Simulation summary

Calculations on Na4GeO3 (Cc) with r²SCAN yield a ⟨d⟩ from the Ge site to its 3 NNs of 1.846 Å. Calculations on MnCu2S3O9 (P-1) with PBE+U yield an E_f of -1.48 eV per atom. With r²SCAN, we obtain for NbO6Pb2Ti (No. 123) an electronic density of states at the Fermi level N(E_F) of 0.234 states/eV per atom and a spin polarization P close to the Fermi level of 20.90 %. With LDA, we obtain for AsIn6P5 (No. 21) (-1.6% (001) biaxial strain) a mean atomic volume of 25.0 Å^3/atom. With CHGNet 0.3.0 (machine-learned potential), we obtain for a two-dimensional structure of carbon (uniaxial strain of +4% in the sheet plane, transverse to the shortest primitive vector) (remark: without LO-TO splitting) a maximum zone-center phonon frequency (no LO-TO splitting) of 1176 1/cm. With rev-vdW-DF2, we obtain for Ga2N3Y (No. 71) a mean atomic volume of 11.6 Å^3/atom. Calculations on BiO3Ru (No. 161) with rSCAN (remark: doubtful: it includes the strain energy of another functional's geometry) yield an E_f of -1.08 eV per atom. With vdW-DF-C09, we obtain for palladium (No. 225) a mean atomic volume of 14.5 Å^3/atom. Experimentally, Pd (Fm-3m) has a volume of 14.75 Å³/atom (diffraction). Calculations on BST50 (No. 6) (ε_[100] = +1.5%, uniaxial) with HSE yield a calculated direct gap E_g,dir of 3.996 eV. Experimentally, BaSrTi2O6 (alloy, Pm-3m) has a smallest direct gap of 3.96 eV (film, optical transmittance). With GGA-PBEsol, we obtain for CoRh (No. 156) a density of 10.93 g/cc, an average nearest-neighbor distance of 2.516 Å, an a-axis lattice constant of 2.611 Å, a unit cell dimension c of 12.49 Å and a ⟨d⟩ from the Rh site to its 12 NNs of 2.615 Å. With LDA, we obtain for SRO (No. 140) (ε_[110] = +1.2%, uniaxial) a calculated E_gap of 0.00 eV. When unstrained SrRuO3 (phase not stated) is measured, the band gap is 0 eV (metallic, no gap). Calculations on FeO4 (No. 15) with HSE yield a calculated direct gap E_g,dir of 1.654 eV. With GGA-PBEsol, we obtain for La2ScAlO6 (P4/mmm) an electron band mass of 0.57 m₀. Calculations on zinc aluminate spinel (ε_biax = +3% in the (001) plane, all other strains zero) with GGA-PBE yield a lowest zone-centre optic mode frequency (negative when imaginary) of 170.2 1/cm, an average electronic part of the relative permittivity of 3.558, a long-wavelength refractive index n_∞ averaged over polarisation directions of 1.886 and a double refraction (n_e − n_o) of -0.016. As measured, unstrained ZnAl2O4 (gahnite (spinel), Fd-3m) has a refractive index of 1.805 (at 589 nm, natural mineral). Calculations on CdTe2Zn (No. 156) with GGA-PBE yield an electron band mass of 0.08 m₀. Calculations on InAl2Sb2As (Imm2) with GGA-PBE yield a hole effective mass m_h* harmonically averaged over directions of 0.140 m₀. Calculations on C3Si2 (No. 119) with HSE yield a calculated E_gap of 2.09 eV. With PBE+D3(BJ), we obtain for wurtzite zinc sulfide a bulk modulus B_0 of 76 GPa. When it is measured, the bulk modulus is 76 GPa (single crystal). Calculations on AgCoCu2 (No. 166) with PET-OMat-S (machine-learned potential) yield a mean atomic volume of 13.2 Å^3/atom. Calculations on GeSn (No. 69) with GGA-PBE yield a mean atomic volume of 24.1 Å^3/atom. Calculations on aluminum nitride (No. 194) with LDA yield an electron band mass of 0.29 m₀. Calculations on SiGe (C2/c) with GFN1-xTB (tight binding) yield a mean atomic volume of 21.3 Å^3/atom. Calculations on Al2GaSb3 (No. 44) (ε_[010] = +2%, uniaxial) with GGA-PBE yield a distance from gallium to the furthest atom in its first coordination sphere of 2.711 Å and a ⟨ε_⊥⟩ of -0.480 %. Calculations on Hf3Te4 (No. 166) with PBE+D3(BJ) yield an a-axis lattice constant of 3.742 Å, a unit cell dimension c of 46.47 Å, a density of 9.243 g/cc, an average nearest-neighbor distance of 2.839 Å, a minimum distance from Hf to its nearest neighbors of 2.833 Å and a distance from hafnium to the furthest atom in its first coordination sphere of 3.183 Å.